Computed values

Calculations on CoNi5 (space group P4/mmm) with r²SCAN-L yield a magnetization M of 0.82 μB/atom.
With PBEsol, we obtain for Ti3Cu4 (space group I4/mmm) a magnetization M of 0.05 μB/atom.
Calculations on CaCo2O6 (space group P-31m) with HSE06 yield a magnetization M of 0.44 μB/atom.
With r2SCAN, we obtain for MoBr3 (space group C2/m, no. 12) a magnetization M of 0.00 μB/atom.
With PBEsol+SOC, we obtain for Sr2RuCdO6 (space group C2/m, no. 12) a magnetization M of 0.20 μB/atom.
With LDA+U, we obtain for Eu2Mg2SiGe (space group Pmc2_1, no. 26) a magnetization M of 2.34 μB/atom.
With HISS, we obtain for Ti3AuRh2 (space group P4/mmm, no. 123) a magnetization M of 0.44 μB/atom.
With r2SCAN, we obtain for Ba2IrNiO6 (space group Fm-3m, no. 225) (biaxially strained by +2% in the (001) plane) (remark: doubtful: two programs disagree under PBEsol) a magnetization M of 0.50 μB/atom.
Calculations on Mn5S4Se (space group Cm, no. 8) (lattice fixed to that of Cd5S4Se) with HSE06 yield a magnetization M of 2.50 μB/atom.
Calculations on BaSrCaRuO6 (space group I-4, no. 82) with PBEsol+SOC yield a magnetization M of 0.19 μB/atom.
With revTPSS, we obtain for K2ScRuO6 (space group Amm2, no. 38) a magnetization M of 0.15 μB/atom.
With AM05, we obtain for L12 CrNi3 (-1% [001] uniaxial strain) a magnetization M of 0.53 μB/atom.
With r²SCAN+SOC, we obtain for Fe2BiSbO8 (space group Immm, no. 71) a magnetization M of 0.00 μB/atom.
Calculations on MnAu5 (space group P-62m, no. 189) (+4.5% [0001]/[1-100] shear strain) with r²SCAN+rVV10 yield a magnetization M of 0.75 μB/atom.
With r2SCAN, we obtain for LaEuPo2 (space group P4/mmm, no. 123) (+2.25% [001]/[100] shear strain) a magnetization M of 1.76 μB/atom.
With LDA+U, we obtain for VBr2 (space group P-3m1, no. 164) a magnetization M of 1.00 μB/atom.
Calculations on MnV2S4 (space group P-1, no. 2) with r2SCAN (remark: not the ground state) yield a magnetization M of 0.00 μB/atom.
With rVV10, we obtain for GaPV2O8 (space group C2/m, no. 12) a magnetization M of 0.17 μB/atom.
Calculations on Co2NiAl (space group P4/mmm) (-1% uniaxial strain along [110]) with PBEsol yield a magnetization M of 0.69 μB/atom.
Calculations on MgV2I6 (space group C2/m, no. 12) with LDA yield a magnetization M of 0.67 μB/atom.
When MnFeB2 (alloy, Pnma) is measured, the saturation moment per atom is 0.6816 μB (magnetometry). Calculations on MnFeB2 (space group Amm2, no. 38) with PBEsol+SOC yield a magnetization M of 0.87 μB/atom.
As measured, unstrained MnCo2Si (L2_1 Heusler, Fm-3m) has a saturation moment per atom of 1.23 μB. Calculations on full-Heusler MnCo2Si (biaxially strained by +4.5% in the (110) plane) with PBEsol yield a magnetization M of 1.25 μB/atom.
Calculations on ScCo2Cd (space group C2/m) with rev-vdW-DF2 yield a magnetization M of 0.18 μB/atom.
Calculations on ZrCo2Ge (space group Immm) with r²SCAN+rVV10 yield a magnetization M of 0.50 μB/atom.
Calculations on GdTeSe2O (space group P4/nmm) with PBEsol yield a magnetization M of 1.40 μB/atom.
Calculations on Co4Cu5 (space group I4/mmm, no. 139) with LDA yield a magnetization M of 0.67 μB/atom.
Calculations on Mo3WO8 (space group Pm-3m) with optB88-vdW (remark: doubtful: a missing or small moment may come from starting with too little spin, or none) yield a magnetization M of 0.50 μB/atom.
With HSEsol, we obtain for Os2AlInO8 (space group P-1) a magnetization M of 0.17 μB/atom.
With r²SCAN+SOC, we obtain for L12-ordered Pt3Ni (+6.75% [110]/[001] shear strain) a magnetization M of 0.39 μB/atom.
With PBEsol, we obtain for Ti2PdAg (space group Fm-3m, no. 225) a magnetization M of 0.20 μB/atom.
Calculations on Co2Pt2Al (space group C2/m) with vdW-DF-C09 yield a magnetization M of 0.63 μB/atom.
Calculations on Gd5YAg4Al2 (space group I4/mmm, no. 139) with r2SCAN yield a magnetization M of 3.08 μB/atom.